Simulation summary

HSE06+D3(BJ) gives C₁₄H₁₆Cu₂N₈S₄ in #2 (at 0.5 GPa) a calculated band gap E_g of 2.18 eV.
HSE06+D3 predicts that PtZr₂S₆ in #162 (+1% biaxial strain in the (0001) plane) has a calculated band gap E_g of 2.13 eV.
LC-ωPBE predicts that CuZnHgBSe4 in I-4 (+0.5% uniaxial strain along [100]) has a calculated band gap E_g of 5.80 eV.
hybrid DFT (HSE06) gives Mg₅SSeTe₃ in #160 (-1.2% uniaxial strain along [1-100]) a calculated band gap E_g of 2.45 eV.
PBE0 predicts that Si2HCl5 in P21/c (+1.2% uniaxial strain along [001]) has a calculated band gap E_g of 6.87 eV.
M06-SX gives AgSeO2F in P21/m (on the lattice of NaSeO2F) a calculated band gap E_g of 4.37 eV.
PBE0 gives Ag₃P₁₁ in #8 (-3% biaxial strain in the (001) plane) a calculated band gap E_g of 2.07 eV.
hybrid DFT (HSE06) gives InLa₄Te₂S in #139 a calculated band gap E_g of 0.00 eV.
GW (G0W0@PBEsol) predicts that In2GeF4 in I4/mmm has a calculated band gap E_g of 1.81 eV.
hybrid DFT (HSE06) gives Bi₄CuPd₃Sr₂ in #115 (-1.6% uniaxial strain along [100]) a calculated band gap E_g of 0.00 eV.
hybrid DFT (HSE06) gives InAgTe₂ in #33 a calculated band gap E_g of 1.04 eV. Experimentally, InAgTe2 (I-42d) has a band gap of 0.96 eV.
PBEsol+DMFT gives Ni₂CoFe in #44 a calculated band gap E_g of 0.00 eV.
SOGGA predicts that RuHfGe in #62 (+1% biaxial strain in the (100) plane, other dimensions held) has a calculated band gap E_g of 0.00 eV.
DFT-PBEsol gives Ni₃VTi₂ in #166 (+2% uniaxial strain along [1-100], other dimensions held) a calculated band gap E_g of 0.00 eV.
hybrid DFT (HSE06) gives Pb₂CaTe₃ in #164 a calculated band gap E_g of 1.64 eV.
r²SCAN+D3(BJ) predicts that Al₂Ca₂Te₅ in #164 has a calculated band gap E_g of 0.83 eV.